Cs2CaCdSb2 (P-4m2, No. 115) by DFT (r2SCAN) => atomic volume 39.8 Å^3/atom
CaPt2SiGe (I4mm, No. 107) by DFT (r2SCAN) => atomic volume 18.2 Å^3/atom
CdS (R3m), +0.75% biaxial strain in the (0001) plane by Stillinger-Weber (force field) => atomic volume 25.1 Å^3/atom [measured: unstrained CdS (F-43m): volume 24.81 Å³/atom (diffraction)]
Sr3Ag2Mg2P4 (P-3m1), -1% biaxial strain in the (10-10) plane by PET-OMAD-S (machine-learned potential) => atomic volume 22.3 Å^3/atom
BaMnGa2Ge (P4/mmm, No. 123), +1.2% biaxial strain in the (100) plane by WC => atomic volume 21.1 Å^3/atom
MnZrO3 (R-3, No. 148) by hybrid DFT (HSE06) => atomic volume 12.3 Å^3/atom
Mg2Zn3S4Se (I-4m2, No. 119) by r2SCAN+D4 => atomic volume 21.2 Å^3/atom
Sc3In3Sn2GeAl3 (P-1, No. 2) by HISS => atomic volume 20.5 Å^3/atom
Sr2N2Cl (C2/c, No. 15), -2% biaxial strain in the (001) plane by HISS => atomic volume 19.2 Å^3/atom
InGa2AlP4 (I-42m, No. 121) by PET-MAD-S 1.6 (machine-learned potential) => atomic volume 21.6 Å^3/atom
Ta3AlC2 (P63/mmc) by TM => atomic volume 13.1 Å^3/atom [measured: volume 13.32 Å³/atom (293 K, diffraction)]
V2Rh2ZnIn (P4mm, No. 99) by optB88-vdW => atomic volume 15.6 Å^3/atom
tau-MnAl (P4/mmm) by DFT-PBEsol => atomic volume 12.8 Å^3/atom
chalcopyrite ZnSiSb2 by r2SCAN+D3(BJ)-ATM => atomic volume 27.1 Å^3/atom
LiPbSb (F-43m, No. 216) by vdW-DF3-opt2 => atomic volume 31.3 Å^3/atom
ZrTe (P4/nmm) by optB88-vdW => atomic volume 26.5 Å^3/atom [measured: ZrTe (P-6m2): volume 23.68 Å³/atom (diffraction)]
Hf2Pt2ZnHg (C2/m, No. 12), +1.6% biaxial strain in the (001) plane by r2SCAN+SOC => atomic volume 18.1 Å^3/atom
LaNi2P2 (I4/mmm, No. 139), at 5 GPa by DFT-PBEsol => atomic volume 14.4 Å^3/atom [measured: LaNi2P2 (I4/mmm) at ambient pressure: volume 15.47 Å³/atom (diffraction)]
Nb6C3N2 (C2/m) by vdW-DF2 => atomic volume 12.7 Å^3/atom
sodium diselenide (C2/m, No. 12) by vdW-DF-cx => atomic volume 24.8 Å^3/atom
ordered Sn0.25Ge0.625Si0.125 (R3m, No. 160) by HSE03 => atomic volume 25.6 Å^3/atom
V2GaC MAX phase, +2.4% uniaxial strain along [11-20] by hybrid DFT (HSE06) => atomic volume 11.7 Å^3/atom
Ba2SrSb2 (P-3m1, No. 164) by DFT (r2SCAN) => atomic volume 43.1 Å^3/atom
TaRu (Pnma, No. 62) by DFT (r2SCAN) => atomic volume 16.0 Å^3/atom [measured: TaRu (P4/mmm): volume 15.79 Å³/atom (diffraction)]